crystal, symmetry, system, functional, remark, result, experimental value
Sn4GeSi3, R3m, -, GFN1-xTB (tight binding), -, atomic volume 27.8 Å3/atom, -
Sc3Ge2N3O4, I-4m2, -, r2SCAN, -, orientationally averaged effective hole mass (harmonic average) 1.133 m₀, -
Ba2TiSnO6, Fm-3m, -, SCAN, doubtful: it includes the strain energy of another functional's geometry, formation energy -2.97 eV per atom, -
Mn2ZrTiO6, R3, -, mBJ, -, net magnetic moment μ 0.00 μB per atom, -
Mn2AlP3, P-6m2, pressurized to 9 GPa, r2SCAN, -, mean density of states in a window of roughly ±0.2 eV centred on E_F 0.671 states/eV per atom, -
HfGeTi2O8, Pmm2, sheared by +0.75% between the [010] and [001] axes, r2SCAN0, -, theoretical lowest direct bandgap 4.995 eV, -
Si3Ge2Sn, P3m1, -0.5% biaxial strain in the (0001) plane, GFN1-xTB (tight binding), -, "total energy per atom referenced to zero strain 0.538 meV atom⁻¹; average in-plane normal stress (+ tensile, − compressive) -0.683 GPa", -
SiGe, P63/mmc, -, LDA, doubtful: it includes the strain energy of another functional's geometry, energy per atom referenced to the P3m1 structure 257.8 meV atom⁻¹, -
Pb2SnSe2Te, I4mm, "-2.25% strain along the [100] axis, no transverse cell relaxation", PBEsol, -, average distance from each atom to its closest neighbor 2.990 Å; smallest first-neighbour distance of selenium 2.945 Å; longest Se bond length in the first coordination shell 3.199 Å, -
wurtzite BP, P63mc, -, HSE03, -, theoretical bandgap 1.57 eV, BP (F-43m): band gap 2.0 eV (300 K)
Mg2ZnO3, P-3m1, +3% uniaxial strain parallel to [0001], revPBE+D3(BJ), -, atomic volume 9.7 Å3/atom, -
MgZnO2, P3m1, -, r2SCAN, -, calculated density 4.274 g/cc; average distance from each atom to its closest neighbor 1.971 Å; a-axis length 3.262 Å; c-axis lattice parameter 5.129 Å; closest interatomic contact involving zinc 1.982 Å, -
GeSnO4, P21/c, "ε_biax = +1.6% in the (001) plane, all other strains zero", PBE, -, "total energy per atom referenced to zero strain 6.638 meV atom⁻¹; average in-plane normal stress (+ tensile, − compressive) 5.703 GPa", -
VWO4, Pmn21, constrained to the NbWO4 lattice, PBE, doubtful, maximum atom-resolved spin moment 1.731 Bohr magnetons, -
MgCo2, P63/mmc, spins ferromagnetic, LDA, -, a-axis length 4.673 Å; c-axis lattice parameter 7.672 Å; calculated density 6.508 g/cc; average distance from each atom to its closest neighbor 2.447 Å, "MgCo2 (MgZn2 type (C14), P63/mmc): a = 4.86, c = 7.92 Å"
Ba2CdAs2, Cmc21, -, revPBE, doubtful: it includes the strain energy of another functional's geometry, formation energy -1.04 eV per atom, -
α-molybdenum(IV) telluride, -, +1% uniaxial strain parallel to [11-20], r2SCAN+rVV10, -, "total energy per atom referenced to zero strain 0.857 meV atom⁻¹; uniaxial stress (+ tensile, − compressive) 1.132 GPa", -
BaFe2TiO6, R3, "+2% strain along the [0001] axis, no transverse cell relaxation", rigid-ion Morse (force field), -, "total energy per atom referenced to zero strain 3.750 meV atom⁻¹; uniaxial stress (+ tensile, − compressive) 4.978 GPa", -
CoNiSi2, Pmn21, sheared by +3.38% between the [001] and [010] axes, LDA, -, average distance from each atom to its closest neighbor 2.234 Å; smallest first-neighbour distance of cobalt 2.221 Å; longest Co bond length in the first coordination shell 2.701 Å, -
InGa2P3, P63mc, -, PET-OMat-S (machine-learned potential), -, atomic volume 22.7 Å3/atom, -
zinc blende ZnS, F-43m, +1% biaxial strain in the (001) plane, PET-OMAD-S (machine-learned potential), -, "total energy per atom referenced to zero strain 1.037 meV atom⁻¹; average in-plane normal stress (+ tensile, − compressive) 0.871 GPa", -
K3FeF6, Fm-3m, -, r2SCAN, -, net magnetic moment μ 0.50 μB per atom, -
TaSi3C4, Pm, pressurized to 3 GPa, PBEsol, -, mean density of states in a window of roughly ±0.2 eV centred on E_F 0.307 states/eV per atom, -
Sr2RuNbO6, I4/m, -3% uniaxial strain parallel to [110], PBE, -, net magnetic moment μ 0.10 μB per atom, -